DFT results

PBEsol+U predicts that MnFeC2O6 (space group R-3, rhombohedral) ((0001)-plane biaxial strain: +3%) has a maximum site-projected spin moment of 4.667 Bohr magnetons.

PBEsol predicts that BaFe2S4 (space group P6_322, hexagonal) (ε_[11-20] = +1%, uniaxial) has a maximum site-projected spin moment of 2.713 Bohr magnetons, a ΔE vs. the undeformed cell of 0.273 meV per atom and a σ_uniaxial (tensile > 0) of 0.387 GPa.

r²SCAN gives cubic CuRh2O4 ((001)-plane biaxial strain: +1%) a maximum site-projected spin moment of 0.372 Bohr magnetons. Measurements on unstrained CuRh2O4 (tetragonally distorted spinel, I41/amd) find an ordered moment of 0.56 μB (powder, for Cu, 4 K, neutron scattering).

LDA gives Sc2BiFeO6 (space group Cm, monoclinic) a maximum site-projected spin moment of 3.785 Bohr magnetons.